DFT results

formula; symmetry; case; functional; result; measured
monoclinic ScOF; P2_1/c; -; HSE06 with independent particles, at 193 nm; "HSE06 birefringence at 193 nm (if below the direct band gap) 0.368; HSE06 refractive index at 193 nm (for photon energies below the direct gap) 2.21"; -
SrV4S8; R3m; -; r2SCAN; compression modulus 57 GPa; -
ordered Hg0.5Cd0.5Te; P-4m2; -; r2SCAN+rVV10; "G 13 GPa; elastic modulus 37 GPa"; -
baddeleyite-type NbON; P2_1/c; -; HSE06; "theoretical minimum direct band gap 2.94 eV; calculated density 6.45 g/cm3; energy relative to competing phases -24 meV/atom"; NbON (P21/c): optical gap 2.1 eV (at an unstated temperature, on a film)
Ba3NiIr2O9; P6_3/mmc; -; r2SCAN; net magnetization 0.40 Bohr magnetons per atom; -
Ti3CN2; P-3m1; spin-orbit: if heavy; phonons alone in r2SCAN, at 300 K; "intrinsic (phonon-limited) resistivity ρ at 300 K 16.62 uOhm cm; electron mean free path λ at 300 K (r2SCAN, with any SOC correction) 4.9 nm"; -
SnGeS3; P21/c; -; r2SCAN; ion-clamped dielectric constant (r²SCAN) 7.18; -
elpasolite Rb2KFeF6; -; -; r2SCAN+U; lowest q = 0 optical vibrational frequency among the two magnetically ordered states -56 cm-1; -
wurtzite-derived Zn3MoN4; -; -; phonons at Γ and the response to a field (r2SCAN); "DC dielectric constant specified in the AMSET settings 14.0; polar phonon effective energy ħω_eff 66 meV"; -
TlAg4Se3; P4/mmm; -; r2SCAN+rVV10; net magnetization 0.00 Bohr magnetons per atom; -
Ca3AlAs3; Pnma; -; HSE06; theoretical energy gap 1.32 eV; -
LiSr3Cd; Cmcm; -; r2SCAN+rVV10; compression modulus 18 GPa; -
Ba3Bi2TeO9; P-3c1; -; HSE06; theoretical minimum direct band gap 3.23 eV; -
BaAuSi; P213; -; r2SCAN; formation energy from the elements -0.70 eV atom⁻¹; -
Ta6Fe7; R-3m; -; r2SCAN; "highest magnetic moment on any atom 2.60 Bohr magnetons; saturation magnetisation μ_0M_s 0.00 T; abs((N_↑ − N_↓)/(N_↑ + N_↓)) at EF 0.00 %; energy advantage of parallel spin alignment over the best alternative arrangement -16 meV per magnetic atom"; -
B3 BeTe; -; -; full matrix elements in PBEsol, on HSE06's bands; full-matrix-element hole mobility 520 cm2/V·s; -
Y6UO12; R-3; -; DD-RSH-CAM with spin-orbit coupling; theoretical energy gap 5.27 eV; -
LaGaTe2; P2_1/m; (011)-oriented surface; r2SCAN; ionization potential (IP) 4.78 eV; -
LiCu5I6; P3m1; -; r2SCAN; theoretical Kane parameter Ep for the transition across the lowest direct bandgap 2.17 eV; -
BaAu2SiSe4; I222; -; r2SCAN+rVV10; compression modulus 35 GPa; -
Gd3InO6; Ia-3; -; r2SCAN; "highest magnetic moment on any atom 6.85 Bohr magnetons; saturation magnetisation μ_0M_s 0.00 T; energy advantage of parallel spin alignment over the best alternative arrangement -5 meV per magnetic atom"; -
delafossite AgCoO2; R-3m; non-spin-polarized; r2SCAN; formation energy from the elements -1.00 eV atom⁻¹; -
ThAl4Si2; Cmmm; (010) surface; r2SCAN; E_vac − EF 4.47 eV; -
Sr4Cu2O7; P2_1/c; -; strained cells' levels (r2SCAN, without spin-orbit coupling); hole deformation potential 1.7 eV; -